Calculated properties

[HSE06] Zn2TeO5 (C2/c, monoclinic): formation energy = -1.25 eV per atom
[r2SCAN] TmMn6Si6 (P6/mmm, hexagonal) (remark: 4f moments left out): net magnetic moment = 0.00 μB per atom
[a photodiode's simulation (drift-diffusion, with HSE06's gap and AMSET on r2SCAN's bands)] AgCdAlTe3 (Cm): photodiode bandwidth = 11.99 GHz, bandwidth-efficiency product = 11.99 GHz, saturation current density = 462.2 A/cm², quantum efficiency at 355 nm = 100 %
[Boltzmann equation in PET-OMat, on a structure that the potential relaxed and DFT didn't] delafossite CuFeO2, temperature: 300 (remark: without scattering by spins): mean lattice thermal conductivity at 300 K by the Boltzmann equation in a learned potential = 17.04 W/(m K), lattice thermal conductivity in its best direction at 300 K by the Boltzmann equation in a learned potential = 26.83 W/(m K), lattice thermal conductivity in its worst direction at 300 K by the Boltzmann equation in a learned potential = 12.15 W/(m K), ratio of the best direction's lattice thermal conductivity to the worst's at 300 K by the Boltzmann equation in a learned potential = 2.21, mean lattice thermal conductivity with one isotope of each element at 300 K by the Boltzmann equation in a learned potential = 17.22 W/(m K), lattice thermal conductivity along a at 300 K by the Boltzmann equation in a learned potential = 12.15 W/(m K) [lab value: thermal conductivity = 8.6 W/(m K) (301 K), thermal conductivity = 6 W/(m K) (304 K)]
[r2SCAN] IrIn5 (Pmma, orthorhombic): bulk modulus = 72 GPa
[r2SCAN] ternary skutterudite Ge3Ir2S3 (R-3, rhombohedral): lattice thermal conductivity along a at 300 K by the Boltzmann equation in r2SCAN = 13.94 W/(m K), lattice thermal conductivity along b at 300 K by the Boltzmann equation in r2SCAN = 13.94 W/(m K), lattice thermal conductivity along c at 300 K by the Boltzmann equation in r2SCAN = 14.63 W/(m K), free path beyond which half of the heat is carried at 300 K by the Boltzmann equation in r2SCAN = 202.2 nm, mean lattice thermal conductivity with one isotope of each element at 300 K by the Boltzmann equation in r2SCAN = 14.34 W/(m K), share of the heat-carrying phonons' scattering that is by four-phonon collisions at 300 K by the Boltzmann equation in r2SCAN = 2.0 %
[HSE06] Ag2Ta4O11 (R-3c, rhombohedral): theoretical band gap = 4.13 eV [lab value: band gap = 3.9 eV (powder)]
[r2SCAN] Zr4MoN4(310) surface (I4/m, tetragonal): surface energy = 1.69 J/m²
[an independent-particle absorption spectrum (r2SCAN+rVV10, shifted to HSE06's gap)] In4Sb2S9 (P-3c1): theoretical height of the onset of absorption above the band gap = 0.10 eV, birefringence at 589 nm = 0.010, refractive index at 589 nm = 3.71
[r2SCAN+U] BaLa4Cu4FeO13 (P4/m): largest atomic moment = 3.85 μB, magnetisation = 0.00 T, size of the spin polarisation at Fermi level = 0.00 %, lead of parallel spins over the best other order = -70 meV per magnetic atom
[PBEsol] CaMg4Zn (Pmma, orthorhombic): formation energy = -0.10 eV per atom
[r2SCAN] MgZn2N2 (P-3m1): volume = 10.9 Å³ per atom